{"formula": "La4IrIn3", "sg": "Pmm2", "xc": "MACE-MPA-0 (machine-learned potential)", "remark": "doubtful: it relaxed to a cell whose proportions differ from the given one's by over 8%", "lowest optical-branch frequency at the BZ center (negative for an imaginary mode) [cm^-1]": 12.68}
{"formula": "monoclinic Nb2 Ta2 Zr1", "sg": "C2/m, No. 12", "xc": "PET-OMAD-S (machine-learned potential)", "lowest optical-branch frequency at the BZ center (negative for an imaginary mode) [cm^-1]": 76.56}
{"formula": "tetragonal Ag2 Ge1 Ni1 S4", "sg": "I-4, No. 82", "xc": "PET-OMat-S (machine-learned potential)", "atomic volume [A^3/atom]": 21.0}
{"formula": "VPdS2", "sg": "R-3m", "xc": "r2SCAN meta-GGA", "D(E) averaged from about 0.2 eV below to about 0.2 eV above E_F [states/eV per atom]": 0.347, "average electron speed at the Fermi level [10⁵ m/s]": 4.079, "direction-averaged ω_p [eV]": 3.067, "unscreened plasma energy in the basal plane [eV]": 3.596, "c-axis Drude plasma frequency [eV]": 1.535, "directionally averaged resistivity–mean free path product [10⁻¹⁶ Ω m²]": 26.45}
{"formula": "tetragonal C2 Ca1", "sg": "P4_2/mnm, No. 136", "xc": "DFT-LDA", "ΔH_f [eV atom⁻¹]": 0.16, "experiment": "C2 Ca1 (C11, I4/mmm): formation enthalpy -59.8 kJ/mol (298 K)"}
{"formula": "monoclinic Al3 As2 Ga1 P1 Sb1", "sg": "Pm, No. 6", "xc": "HISS", "bulk modulus B [GPa]": 76}
{"formula": "rhombohedral Mg1 S4 Se1 Zn4", "sg": "R3m, No. 160", "xc": "PET-OMat-S (machine-learned potential)", "atomic volume [A^3/atom]": 21.4}
{"formula": "tetragonal Ga1 Nb1 O4", "sg": "I-4m2, No. 119", "xc": "LAK", "atomic volume [A^3/atom]": 12.7, "experiment": "Ga1 Nb1 O4 (C2): volume 12.59 Å³/atom (diffraction)"}
{"formula": "tetragonal As6 Cu1 Pd1 Zr4", "sg": "I-42m, No. 121", "xc": "r2SCAN meta-GGA", "D(E) averaged from about 0.4 eV below to about 0.4 eV above E_F [states/eV per atom]": 0.377, "ω_max(Γ) of the simulation cell [cm^-1]": 240.2}
{"formula": "Rh2Ni", "sg": "Immm", "xc": "vdW-DF-cx", "D(E) averaged from about 0.2 eV below to about 0.2 eV above E_F [states/eV per atom]": 1.735, "average electron speed at the Fermi level [10⁵ m/s]": 2.636}
{"formula": "triclinic Br1 Hf2 I3 Se4", "sg": "P1, No. 1", "xc": "r²SCAN+D3(BJ)", "ΔH_f [eV atom⁻¹]": -1.17}
{"formula": "tetragonal Al2 Ru1", "sg": "I4/mmm, No. 139", "case": "-0.75% [110] uniaxial strain", "xc": "DFT (PBEsol)", "E(ε) − E(0) [meV per atom]": 0.744, "stress along the uniaxial loading direction (positive for tension) [GPa]": -2.334}
{"formula": "hexagonal O1 Sc2", "sg": "P6_3mc, No. 186", "xc": "DFT (PBEsol)", "atomic volume [A^3/atom]": 15.2}
{"formula": "HgP2", "sg": "Pna21", "xc": "MN15-L", "m_e* [m₀]": 0.55}
{"formula": "orthorhombic Mg1 Pt1 Zn1", "sg": "Amm2, No. 38", "xc": "DFT (PBEsol)", "lowest optical-branch frequency at the BZ center (negative for an imaginary mode) [cm^-1]": 64.16, "electron-phonon coupling strength λ": 0.258, "electron mean free path at 300 K [nm]": 16.84}
{"formula": "cubic Ga1 O4 Ta1", "sg": "F-43m, No. 216", "xc": "DFT (PBEsol)", "Hill-averaged shear modulus G_H [GPa]": 17.97, "Young's modulus (Voigt–Reuss–Hill average) [GPa]": 50.70, "elastic stiffness constant C11 [GPa]": 109.5, "elastic stiffness constant C12 [GPa]": 86.92, "elastic stiffness constant C44 [GPa]": 24.55}
{"formula": "cubic Ba2 S6 Ti1 Zr1", "sg": "Fm-3m, No. 225", "xc": "r²SCAN+rVV10", "atomic volume [A^3/atom]": 23.6}
{"formula": "YPtNi", "sg": "Imma", "xc": "r2SCAN meta-GGA", "direction-averaged ω_p [eV]": 3.232, "directionally averaged resistivity–mean free path product [10⁻¹⁶ Ω m²]": 19.77}
{"formula": "rhombohedral BaTiO3", "sg": "R3m, No. 160", "case": "(0001) in-plane biaxial strain of +1.6%", "xc": "r2SCAN meta-GGA", "remark": "without LO-TO splitting", "highest Γ-point phonon frequency [cm^-1]": 539, "experiment": "unstrained BaTiO3 (R3m): highest zone-centre phonon 522 cm⁻¹ (single crystal, Raman scattering)"}
{"formula": "hexagonal Au3 In1 Pd2", "sg": "P-6m2, No. 187", "case": "fixed Au3Ag2In cell", "xc": "DFT (PBEsol)", "mean nearest-neighbour distance [Å]": 2.859, "⟨d_NN⟩ (Pd site, 12-fold coordination) [Å]": 2.906}
{"formula": "tetragonal Ge2 Rh2 Ti1", "sg": "I4/mmm, No. 139", "case": "(001) in-plane biaxial strain of +3%", "xc": "PET-OMat-S (machine-learned potential)", "E(ε) − E(0) [meV per atom]": 15.65, "mean in-plane stress (negative in compression) [GPa]": 4.798}
{"formula": "trigonal B1 Ga1 In1 P3", "sg": "P3m1, No. 156", "xc": "r²SCAN+D3(BJ)", "theoretical lowest direct bandgap [eV]": 0.435}
{"formula": "monoclinic B2 Ba2 Cd1 O6", "sg": "C2/m, No. 12", "xc": "DFT (PBEsol)", "lowest optical-branch frequency at the BZ center (negative for an imaginary mode) [cm^-1]": 86.55, "direction-averaged optical dielectric constant": 3.667, "orientationally averaged refractive index in the long-wavelength limit": 1.915}
{"formula": "tetragonal C1 Cr1 Fe2 Sn1", "sg": "P4/mmm, No. 123", "case": "-3% [001] uniaxial strain", "xc": "mBEEF", "theoretical VBM–CBM gap [eV]": 0.00}